Calculated properties

Crystal; Symmetry; Case; Method; Calculated energy band gap [eV]; experiment
HfSe2; Pnma; -; B3LYP; 1.33; HfSe2 (P-3m1): band gap 1.1 eV
Cd5HgSTe5; Pmm2; -; M05; 2.11; -
Ga3Al5As8; Cm; -; rVV10; 0.95; -
CuLuO3; Pbcm, no. 57; applied [010]–[001] shear of +2.25%; HSE; 2.27; -
Ti4Te3SeH4I4; R3m, no. 160; lattice parameters set to Hf4Te3SeH4I4 values; PBE0; 2.16; -
C; Fd-3m; -; PBEsol+D3; 4.40; band gap 5.4 eV (diamond, 0 K)
AlLiAuSc; F-43m, no. 216; -; HSE; 0.63; -
Cu2AgNi; P2/m, no. 10; ε_biax = +2% in the (100) plane, all other strains zero; HSE; 0.00; -